Calculated properties

We ran DFT (r2SCAN) on tetragonal PdIr2Sc3 (No. 123) and found that its shear modulus is 64.6 GPa, its Young's modulus is 170 GPa, its Poisson ratio is 0.32, its density is 10.2 g/cm³, its hydrostatic bulk modulus is 155 GPa and its universal anisotropy index is 0.26.

When LuAgPb (P-62m) is calculated with DFT (r2SCAN), the shear modulus is 34.3 GPa, the Young's modulus is 89.5 GPa, the Poisson ratio is 0.31, the density is 11.5 g/cm³, the hydrostatic bulk modulus is 76.8 GPa and the universal anisotropy index is 0.20.

We ran r2SCAN+U on YMnGeO5 (P-1) and found that its shear modulus is 58.4 GPa, its Young's modulus is 154 GPa, its Poisson ratio is 0.32, its density is 5.20 g/cm³, its hydrostatic bulk modulus is 141 GPa and its universal anisotropy index is 0.94.

When orthorhombic AgYSrTe2S (No. 63) is calculated with r2SCAN+rVV10, the shear modulus is 28.9 GPa, the Young's modulus is 72.6 GPa, the Poisson ratio is 0.26, the density is 5.75 g/cm³, the hydrostatic bulk modulus is 49.3 GPa and the universal anisotropy index is 0.09.

We ran DFT (r2SCAN) on VCoRuIr (Pmmm) and found that its shear modulus is 145 GPa, its Young's modulus is 369 GPa, its Poisson ratio is 0.27, its density is 13.1 g/cm³, its hydrostatic bulk modulus is 272 GPa and its universal anisotropy index is 1.1.

We ran DFT (r2SCAN) on orthorhombic InLaO3 (No. 74) and found that its shear modulus is 55.2 GPa, its Young's modulus is 148 GPa, its Poisson ratio is 0.34, its density is 7.09 g/cm³, its hydrostatic bulk modulus is 148 GPa and its universal anisotropy index is 0.26.

We ran DFT (r2SCAN) on tetragonal Pd3Fe (No. 139) and found that its shear modulus is 67.8 GPa, its Young's modulus is 181 GPa, its Poisson ratio is 0.34, its density is 10.8 g/cm³, its hydrostatic bulk modulus is 186 GPa and its universal anisotropy index is 1.1. Experimentally, Pd3Fe (atomically ordered cubic (Cu3Au type), Pm-3m) has a bulk modulus of 188 GPa (single crystal, high-pressure single-crystal neutron diffraction).

When LuNi4B (P6/mmm) is calculated with DFT (r2SCAN), the shear modulus is 86.6 GPa, the Young's modulus is 224 GPa, the Poisson ratio is 0.30, the density is 9.85 g/cm³, the hydrostatic bulk modulus is 183 GPa and the universal anisotropy index is 0.05.

We ran r2SCAN+rVV10 on triclinic C4H12N6O3 (No. 2) and found that its shear modulus is 6.8 GPa, its Young's modulus is 17.7 GPa, its Poisson ratio is 0.30, its density is 1.50 g/cm³, its hydrostatic bulk modulus is 14.2 GPa and its universal anisotropy index is 1.2.

When MgVO(PO4) (P-1) is calculated with r2SCAN+U, the shear modulus is 68.1 GPa, the Young's modulus is 172 GPa, the Poisson ratio is 0.26, the density is 3.47 g/cm³, the hydrostatic bulk modulus is 116 GPa and the universal anisotropy index is 0.62.

We ran DFT (r2SCAN) on cubic Ti3MgC (No. 221) and found that its shear modulus is 106 GPa, its Young's modulus is 254 GPa, its Poisson ratio is 0.20, its density is 3.90 g/cm³, its hydrostatic bulk modulus is 140 GPa and its universal anisotropy index is 0.05.

We ran r2SCAN+rVV10 on C6H4BF3O2 (P-1) and found that its shear modulus is 7.7 GPa, its Young's modulus is 19.5 GPa, its Poisson ratio is 0.27, its density is 1.83 g/cm³, its hydrostatic bulk modulus is 12.0 GPa and its universal anisotropy index is 6.7.

We ran DFT (r2SCAN) on ilmenite-type MgGeO3 (R-3) and found that its shear modulus is 108 GPa, its Young's modulus is 271 GPa, its Poisson ratio is 0.26, its density is 4.96 g/cm³, its hydrostatic bulk modulus is 186 GPa and its universal anisotropy index is 0.34. In experiments on it, the density is 4.97 g/cm³ (ilmenite) and the bulk modulus is 195 GPa (ilmenite, powder, isothermal, diamond anvil cell XRD).

We ran r2SCAN+U on YCr(PO4)2 (P-3m1) and found that its shear modulus is 59.9 GPa, its Young's modulus is 156 GPa, its Poisson ratio is 0.30, its density is 3.86 g/cm³, its hydrostatic bulk modulus is 131 GPa and its universal anisotropy index is 1.7.

When orthorhombic Ga5Sc3 (No. 62) is calculated with DFT (r2SCAN), the shear modulus is 37.4 GPa, the Young's modulus is 98.1 GPa, the Poisson ratio is 0.31, the density is 5.56 g/cm³, the hydrostatic bulk modulus is 86.5 GPa and the universal anisotropy index is 1.0.

When Y6GaSb2 (P-62m) is calculated with r2SCAN+rVV10, the shear modulus is 35.6 GPa, the Young's modulus is 90.3 GPa, the Poisson ratio is 0.27, the density is 5.65 g/cm³, the hydrostatic bulk modulus is 64.3 GPa and the universal anisotropy index is 0.26.